Calculated properties

SnTiCa2O6 (Fm-3m) by LAK => average volume per atom 12 Å^3/atom
Mg2RbAsSe (I-4m2), under biaxial strain of -1.5% in the (001) plane by r2SCAN => average volume per atom 31 Å^3/atom
PtSi (platinum silicide) (Pm-3m) by r2SCAN => average volume per atom 14 Å^3/atom [experimental value: PtSi (Pnma): volume = 14.79 Å³/atom (diffraction)]
NbWTaP3 (Cm) by r2SCAN => average volume per atom 15 Å^3/atom
W3ZrHf4C8 (Cm), under biaxial strain of +1.2% in the (001) plane by SevenNet-0 (machine-learned potential) => average volume per atom 12 Å^3/atom
anatase titanium dioxide (I4_1/amd) by GFN1-xTB (tight binding) => average volume per atom 10 Å^3/atom [experimental value: volume = 11.36 Å³/atom (diffraction)]
Ni2CdO4 (Fd-3m), under biaxial strain of -1.5% in the (110) plane by SevenNet-0 (machine-learned potential) => average volume per atom 11 Å^3/atom
CsNS (Amm2) by r2SCAN+D4 => average volume per atom 26 Å^3/atom
KScSTe (R3m) by LAK => average volume per atom 28 Å^3/atom
PtVTe4 (P2/m), under biaxial strain of -2% in the (001) plane by PBE+D3(BJ) => average volume per atom 24 Å^3/atom
Hg4SeTe3 (P-43m), -2.4% uniaxial strain along [111] by PBE+D3 => average volume per atom 34 Å^3/atom
NiAs-type platinum monobismuthide (P6_3/mmc) by optB88-vdW => average volume per atom 24 Å^3/atom [experimental value: volume = 22.13 Å³/atom (diffraction)]
Ti2P2As3Br3 (Cm) by LDA => average volume per atom 21 Å^3/atom
LiNO3 (lithium nitrate) (R3m) by r2SCAN => average volume per atom 11 Å^3/atom
Ni4GeSi3 (R3), +1% biaxial strain in the (0001) plane by r2SCAN => average volume per atom 12 Å^3/atom
AlGaIn2O6 (Cm) by SevenNet-0 (machine-learned potential) => average volume per atom 12 Å^3/atom
orthorhombic chromium monoboride, uniaxially strained by +2% along [010] by PET-OMat-S (machine-learned potential) => average volume per atom 8 Å^3/atom [experimental value: unstrained CrB (Cmcm): volume = 8.50 Å³/atom (diffraction)]
Nb (niobium) by AM05 => average volume per atom 17 Å^3/atom [experimental value: volume = 18.07 Å³/atom (diffraction)]
Ta3W3N4 (P4mm) by r2SCAN => average volume per atom 12 Å^3/atom
C15 Laves phase BaPd2 (Fd-3m) by MACE-MPA-0 (machine-learned potential) => average volume per atom 23 Å^3/atom
Mo2NbTaS8 (Pm) by GFN1-xTB (tight binding) => average volume per atom 17 Å^3/atom
GeS (germanium monosulfide) (Cmcm) by rev-vdW-DF2 => average volume per atom 20 Å^3/atom [experimental value: GeS (Pnma): volume = 20.48 Å³/atom (diffraction)]
BiCaLi (F-43m) by revPBE => average volume per atom 33 Å^3/atom
B2 IrAl (Pm-3m) by PBE => average volume per atom 14 Å^3/atom